Formula  Space group  Case  Theory  Remark  Result  experimental value
TaRuCo  P63/mmc  -1.5% uniaxial strain along [0001]  LDA  -  electronic DOS in a window of about ±0.2 eV centered on the Fermi energy 0.656 states/eV per atom; energy relative to the unstrained structure 3.934 meV per atom; uniaxial stress (tension positive) -6.494 GPa  -
hexagonal LiSr<sub>2</sub>AgP<sub>2</sub>  P-6m2  -  MACE-MPA-0 (machine-learned potential)  -  isotropic shear modulus μ (Hill approximation) 31.75 GPa; Young's modulus E in the Hill approximation 79.17 GPa; c<sub>11</sub> 109.8 GPa; c<sub>12</sub> 37.74 GPa; c<sub>13</sub> 28.53 GPa; c<sub>33</sub> 72.01 GPa  -
hexagonal TiC  P-6m2  -  PBEsol  without LO-TO splitting  maximum zone-center phonon frequency (no LO-TO splitting) 423 1/cm  -
orthorhombic Al<sub>2</sub>NP  Pmc2<sub>1</sub>  -  PBEsol  -  bulk modulus B<sub>0</sub> 128 GPa  -
monoclinic RhInO<sub>4</sub>  P2<sub>1</sub>/c  -  HISS  doubtful: a missing or small moment may come from starting with too little spin, or none  calculated energy band gap 1.06 eV  -
AuFe2Zn  P4/mmm  -  HSE06  -  net magnetic moment μ 1.54 Bohr magnetons per atom  -
rhombohedral FrScSe<sub>2</sub>  R-3m  -  r²SCAN  -  static ε<sub>r</sub> 14.8  -
trigonal InAl<sub>2</sub>N<sub>3</sub>  P3m1  (10-10) biaxial strain, ε<sub>∥</sub> = +2.25%, ε<sub>⊥</sub> = 0  PBEsol  doubtful  static ε<sub>r</sub> 10.9  -
cubic ZrNiCuAl  F-43m  biaxial ε<sub>∥</sub> = +1.5%, (001) plane  HSE06  -  electronic DOS in a window of about ±0.2 eV centered on the Fermi energy 0.290 states/eV per atom; mean magnitude of the group velocity on the Fermi surface 4.982 10⁵ m/s; energy relative to the unstrained structure 3.894 meV per atom; average in-plane stress (σ<sub>xx</sub> + σ<sub>yy</sub>)/2 (tensile > 0) 2.870 GPa  -
trigonal Ga<sub>2</sub>SbN<sub>2</sub>As  P3m1  -  SOGGA  -  bulk modulus B<sub>0</sub> 94 GPa  -
tetragonal Mo<sub>4</sub>Cu  I4/m  -  EAM (force field)  -  c<sub>44</sub> 95.81 GPa; Hill-averaged Poisson ratio 0.278; isotropic aggregate V<sub>P</sub> 5.762 km/s; polycrystalline transverse sound velocity 3.193 km/s; θ<sub>D</sub> from the mean sound velocity 426.8 K  -
orthorhombic CaCd<sub>3</sub>O<sub>4</sub>  Cmmm  -  MACE-MPA-0 (machine-learned potential)  -  ΔE<sub>f</sub> -1.65 eV/atom  -
NiGeO3  R-3  -  r²SCAN  doubtful  hole effective mass (harmonic mean over directions) 4.049 m_e  -
monoclinic Cs<sub>2</sub>K<sub>3</sub>NaH<sub>4</sub>F<sub>2</sub>  C2  -  HSE06  -  calculated energy band gap 4.21 eV  -
ScNbRh4  F-43m  -  r²SCAN  without LO-TO splitting  maximum zone-center phonon frequency (no LO-TO splitting) 327 1/cm  -
ScHf3C2S2  P3m1  -  PBEsol  -  bulk modulus B<sub>0</sub> 173 GPa  -
tetragonal ScGa<sub>2</sub>AlN<sub>4</sub>  P-4m2  (110) biaxial strain, ε<sub>∥</sub> = -3%, ε<sub>⊥</sub> = 0  r²SCAN  -  energy relative to the unstrained structure 29.16 meV per atom; average in-plane stress (σ<sub>xx</sub> + σ<sub>yy</sub>)/2 (tensile > 0) -13.57 GPa  -
hexagonal ordered GaTe<sub>0.5</sub>Se<sub>0.5</sub>  P-6m2  +1.2% [11-20] uniaxial strain  DD-r2SCANH+SOC  -  calculated energy band gap 1.03 eV  GaTe0.5Se0.5 (alloy, monoclinic, C2/m): band gap 1.8 eV (nanostructure, photoluminescence)
rhombohedral SrIn<sub>2</sub>SnO<sub>6</sub>  R3  -  LDA  doubtful: it includes the strain energy of another functional's geometry  ΔE<sub>f</sub> -2.20 eV/atom  -
3R-WS<sub>2</sub>  R3m  -2.4% [1-100] uniaxial strain  GFN1-xTB (tight binding)  doubtful: it relaxed to a cell whose proportions differ from the given one's by over 8%  lowest zone-center optical phonon frequency (negative if imaginary) 309.2 1/cm  -
tetragonal Ca<sub>2</sub>PtAu  P4/mmm  -  WC  -  mean atomic volume 21.8 Å³ per atom  -
tetragonal ordered Hf<sub>0.5</sub>Zr<sub>1.5</sub>Zn  P4mm  -  LDA  -  mean atomic volume 18.7 Å³ per atom  -
cubic RhCu<sub>2</sub>  Fd-3m  -  optPBE-vdW  -  electronic DOS in a window of about ±0.2 eV centered on the Fermi energy 1.123 states/eV per atom; near-E<sub>F</sub> spin polarization -52.40 %; highest spin moment of any atom 0.507 μ_B  -
A15 Cr<sub>3</sub>Si  -  -  PET-OMat-S (machine-learned potential)  without LO-TO splitting  maximum zone-center phonon frequency (no LO-TO splitting) 411 1/cm  -